norsethite BaMgC2O6 (R-3m), +2.25% equibiaxial strain in (10-10), other strain components zero; r2SCAN meta-GGA; average electron effective mass: 0.91 mₑ
FeCoV2O6 (P-1); PBE+U; computed E_CBM − E_VBM over the mesh k-points only (may exceed the true Eg, taken as 0 if below 0.1 eV): 1.53 eV
Ga3ScO6 (R3), R3 order with 50% unlike pairs; DFT (PBEsol); computed Eg: 3.30 eV
ordered GaP0.2Sb0.8 (I-4); PBEsol+D3; directional harmonic mean hole mass ⟨1/mh*⟩⁻¹: 0.055 mₑ
Ge2CO6 (C2), biaxially strained by -0.8% in the (001) plane; SevenNet-l3i5+D3(BJ) (machine-learned potential); atomic volume: 11.2 A^3/atom
YRe2SiC (Cmcm); DFT (PBE); ΔHf: -0.48 eV atom⁻¹
hafnium mononitride (P63/mmc), under uniaxial strain of -1.2% in the [0001] direction; DFT (PBE) (remark: doubtful); mean magnitude of the group velocity on the Fermi surface: 5.004 10⁵ m/s
B2 nickel monoaluminide; DFT-LDA; bulk modulus B: 185 GPa [experimental value: bulk modulus 158 GPa]